Crystal  Symmetry  System  measured  Functional  Remark  Result
Hf4CN2  I-4m2  -  -  PET-OMat-S (machine-learned potential)  -  GH 132.1 GPa; aggregate Young's modulus Y (VRH) 329.9 GPa; elastic tensor component C11 415.5 GPa; elastic tensor component C12 125.6 GPa; elastic tensor component C13 113.3 GPa; elastic tensor component C33 430.6 GPa
ordered InSb0.5As0.5  P-4m2  -  -  SevenNet-l3i5 (machine-learned potential)  -  GH 16.13 GPa; aggregate Young's modulus Y (VRH) 42.82 GPa; elastic tensor component C11 65.64 GPa; elastic tensor component C12 25.15 GPa; elastic tensor component C13 32.91 GPa; elastic tensor component C33 58.49 GPa
ordered GeS0.25Se1.75  C2  -  -  PET-OMat-S+D3(BJ) (machine-learned potential)  doubtful: it relaxed to a cell whose proportions differ from the given one's by over 8%  GH 15.85 GPa; aggregate Young's modulus Y (VRH) 38.18 GPa; Poisson's ratio (Voigt–Reuss–Hill average) 0.205; longitudinal acoustic velocity (polycrystalline average) 3.008 km s⁻¹; transverse wave speed cT in a polycrystalline solid 1.833 km s⁻¹; Debye temperature from elastic constants 204.3 K
NaCl-type SnS  -  -  SnS (Pnma): shear modulus 14.5 GPa (ultrasonic pulse echo), Young's modulus 39.6 GPa (ultrasonic pulse echo), Poisson's ratio 0.251 (polycrystal, 97% dense, ultrasonic longitudinal and transverse speeds)  r²SCAN  -  GH 33.32 GPa; aggregate Young's modulus Y (VRH) 84.04 GPa; elastic tensor component C11 143.5 GPa; elastic tensor component C12 16.17 GPa; elastic tensor component C44 20.94 GPa; Poisson's ratio (Voigt–Reuss–Hill average) 0.261
gallium phosphide GaP  F-43m  on the lattice of InP  unstrained GaP (zincblende, F-43m): shear modulus 58 GPa (isotropic polycrystal average), Young's modulus 142.9 GPa (isotropic polycrystal average), Poisson's ratio 0.307  GFN1-xTB (tight binding)  -  GH 28.17 GPa; aggregate Young's modulus Y (VRH) 64.23 GPa; elastic tensor component C11 62.92 GPa; elastic tensor component C12 13.14 GPa; elastic tensor component C44 30.59 GPa; Poisson's ratio (Voigt–Reuss–Hill average) 0.140
Zr4Hf2CB5  P3m1  -  -  SevenNet-0 (machine-learned potential)  -  GH 89.35 GPa; aggregate Young's modulus Y (VRH) 226.8 GPa; elastic tensor component C11 277.8 GPa; elastic tensor component C12 88.10 GPa; elastic tensor component C13 125.8 GPa; elastic tensor component C33 240.3 GPa
Cs2AgSbI6  P4/mmm  -  -  PBE+D3  doubtful  GH 9.67 GPa; aggregate Young's modulus Y (VRH) 24.88 GPa; elastic tensor component C11 44.77 GPa; elastic tensor component C12 11.86 GPa; elastic tensor component C13 10.20 GPa; elastic tensor component C33 26.31 GPa
platinum palladium silicide PtPdSi  P3m1  -  -  MACE-MPA-0 (machine-learned potential)  -  GH 56.48 GPa; aggregate Young's modulus Y (VRH) 151.8 GPa; elastic tensor component C11 257.8 GPa; elastic tensor component C12 149.4 GPa; elastic tensor component C13 134.1 GPa; elastic tensor component C33 165.5 GPa
Nb-Co-Al compound NbCoAl10  R-3  -  -  PET-OMat-S (machine-learned potential)  -  GH 54.40 GPa; aggregate Young's modulus Y (VRH) 138.3 GPa; elastic tensor component C11 158.9 GPa; elastic tensor component C12 57.73 GPa; elastic tensor component C13 70.59 GPa; elastic tensor component C33 199.7 GPa
CdCl2-type MgCl2  -  -  -  DFT-LDA  -  GH 13.59 GPa; aggregate Young's modulus Y (VRH) 34.40 GPa; elastic tensor component C11 76.63 GPa; elastic tensor component C12 19.99 GPa; elastic tensor component C13 9.29 GPa
Pd  Fm-3m  -  shear modulus 43 GPa (polycrystal, 298 K, coarse-grained, ultrasonic), Young's modulus 123 GPa (fcc), C11 222.13 GPa (single crystal, 293 K, ultrasonic), C12 176.1 GPa (fcc, 0 K), C44 71.37 GPa (single crystal, 293 K, ultrasonic), Poisson's ratio 0.394 (fcc, 298 K, annealed)  MACE-MPA-0 (machine-learned potential)  -  GH 46.28 GPa; aggregate Young's modulus Y (VRH) 125.1 GPa; elastic tensor component C11 170.7 GPa; elastic tensor component C12 125.5 GPa; elastic tensor component C44 74.47 GPa; Poisson's ratio (Voigt–Reuss–Hill average) 0.352
PtIr3Ge4  Pm  -  -  PET-OMat-S (machine-learned potential)  -  GH 68.61 GPa; aggregate Young's modulus Y (VRH) 180.6 GPa